Cd2SSe (P3m1), +2.4% biaxial strain in the (10-10) plane, other dimensions held
functional: GGA-PBE
hole effective mass (harmonic mean over directions): 0.269 m_0
E_strain: 9.254 meV atom⁻¹
mean in-plane stress σ_∥ (positive = tensile): 2.374 GPa

rhombohedral BaTiO3 (R3m), -1.5% biaxial strain in the (0001) plane
functional: GGA-PBEsol
remark: doubtful: the result may have an error that comes from the set-up or the analysis
hole effective mass (harmonic mean over directions): 1.116 m_0

orthorhombic LaCoO3 (Imma), ferromagnetic
functional: GGA-PBEsol
ΔH_f: -2.34 eV per atom
measured: LaCoO3 (R-3c): formation enthalpy = -1232 kJ/mol (powder, 298.15 K, acid solution calorimetry)

AuLuSSe (R3m)
functional: PBE+D3
average DOS within approximately ±0.2 eV of the Fermi level: 0.029 states/eV per atom

NbSTe (P-6m2), +3.6% shear strain between [1-100] and [0001]
functional: r2SCAN+D3(BJ)
calculated energy gap: 0.00 eV

L12 Ni3Fe (Pm-3m)
functional: PW91
compression modulus: 195 GPa

orthorhombic AgAl2Au (Cmmm)
functional: GGA-PBE
average DOS within approximately ±0.2 eV of the Fermi level: 0.304 states/eV per atom
mean magnitude of the group velocity on the Fermi surface: 8.622 10⁵ m/s

tetragonal PbZrO3 (P4mm), (100) plane strained biaxially by +1.2%
functional: rVV10
electron effective mass: 0.34 m_0

Nb4C3Si MAX phase, uniaxial [0001] strain of -1%
functional: GGA-PBEsol
remark: doubtful
average DOS within approximately ±0.4 eV of the Fermi level: 0.394 states/eV per atom
E_strain: 0.892 meV atom⁻¹

ε-Ag3Sn (Pmmn)
functional: GGA-PBE
lattice constant a: 4.889 angstrom
b: 6.090 angstrom
lattice parameter c: 5.219 angstrom
ρ: 9.454 g/cc
mean nearest-neighbour (NN) spacing: 2.980 angstrom
shortest Sn nearest-neighbour distance: 3.002 angstrom
measured: a = 4.78, b = 5.968, c = 5.184 Å (diffraction, on the paper's own axes), density = 9.93 g/cm³ (Cu3Ti type (oP8))

gamma′-Fe4C (Pm-3m), ferromagnetic
functional: LDA
average DOS within approximately ±0.4 eV of the Fermi level: 1.091 states/eV per atom
degree of spin polarisation around E_F: -37.14 %
largest atomic spin magnetic moment: 2.980 μ_B

In4PAs2Sb (I-42m)
functional: r²SCAN
V/N: 29.1 Å3/atom

Ga4AlPAs4 (Cm), +0.75% biaxial strain in the (001) plane
functional: GGA-PBEsol
lattice constant a: 13.27 angstrom
b: 4.003 angstrom
lattice parameter c: 9.725 angstrom
ρ: 4.726 g/cc
mean nearest-neighbour (NN) spacing: 2.421 angstrom
shortest Al nearest-neighbour distance: 2.451 angstrom

SnGeO4 (Pmn21), +1.12% shear strain between [001] and [100]
functional: GGA-PBE
remark: doubtful: the differences between the cells may be largely numerical noise or rounding
hole effective mass (harmonic mean over directions): 1.517 m_0

trigonal Cu2CdSnO4 (P-3m1), pressurized to 20 GPa
functional: GGA-PBEsol
electronic DOS g(E_F): 0.392 states/eV per atom
degree of spin polarisation around E_F: -24.60 %
largest atomic spin magnetic moment: 0.133 μ_B

tetragonal BaNi2P2 (I4/mmm), with the lattice vectors of BaIr2P2
functional: revPBE
average DOS within approximately ±0.2 eV of the Fermi level: 0.819 states/eV per atom

fluorite ZrO2, pressurized to 6 GPa
functional: SevenNet-0 (machine-learned potential)
remark: without LO-TO splitting
top zone-centre optical mode: 568 cm-1
measured: ZrO2 (monoclinic, P21/c) at ambient pressure: highest zone-centre phonon = 757 cm⁻¹ (highest Raman-active mode, Raman spectroscopy)

tetragonal Ga2S2Te (I4_1md)
functional: PBE0@PBE
calculated energy gap: 3.59 eV

Sn4S5Se3 (Cm), -3% biaxial strain in the (001) plane
functional: LDA
remark: doubtful: the gap is so narrow that the bands may be inverted
hole effective mass (harmonic mean over directions): 0.593 m_0

orthorhombic Mg3SeTe2 (Imm2)
functional: r²SCAN
hole effective mass (harmonic mean over directions): 0.769 m_0

W4Se5Te3 (Cm), +0.8% biaxial strain in the (100) plane
functional: PBE+D3(BJ)
V/N: 21.9 Å3/atom

tetragonal Mg2CaSn2S5 (I4/mmm)
functional: SCAN
remark: doubtful: the gap is so narrow that the bands may be crossed or inverted
calculated energy gap: 0.12 eV

HfZr3S8, atomically thin sheet
functional: GGA-PBE
hole effective mass (harmonic mean over directions): 0.263 m_0

trigonal SnHf3Se2Te6 (P3m1)
functional: rev-vdW-DF2
ρ: 7.510 g/cc
mean nearest-neighbour (NN) spacing: 2.862 angstrom
lattice constant a: 3.856 angstrom
lattice parameter c: 27.10 angstrom
Sn-site bond length averaged over the 6 nearest neighbours: 2.935 angstrom

rhombohedral Sn2ZrTiO6 (R3m)
functional: GGA-PBE
hole effective mass (harmonic mean over directions): 0.709 m_0

monoclinic TaSe2 (C2/m)
functional: LDA
average DOS within approximately ±0.4 eV of the Fermi level: 0.401 states/eV per atom

Y2TaNbO8 (C2), +3% uniaxial strain along [010]
functional: r²SCAN
E_strain: 6.507 meV atom⁻¹
σ (uniaxial, tension positive): 5.616 GPa

Ruddlesden-Popper Ba3Zr2S7 (I4/mmm)
functional: GGA-PBEsol
V/N: 26.0 Å3/atom
measured: volume = 26.55 Å³/atom (295 K, diffraction)

trigonal Rb2PtF6 (P-3m1), +2.25% shear deformation between [11-20] and [1-100]
functional: r²SCAN
E_strain: 0.451 meV atom⁻¹
tangential stress: 0.392 GPa

orthorhombic CdMg3Sn2O8 (Imm2)
functional: GGA-PBE
calculated minimum direct band gap: 2.018 eV

trigonal ScInAl2N4 (P3m1)
functional: GGA-PBEsol
ΔH_f: -1.07 eV per atom

Sn3Se4S2, atomically thin sheet, uniaxial ΔL/L_0 = -1% along the in-plane direction orthogonal to a shortest lattice vector
functional: GGA-PBEsol
CBM depth below vacuum: 5.22 eV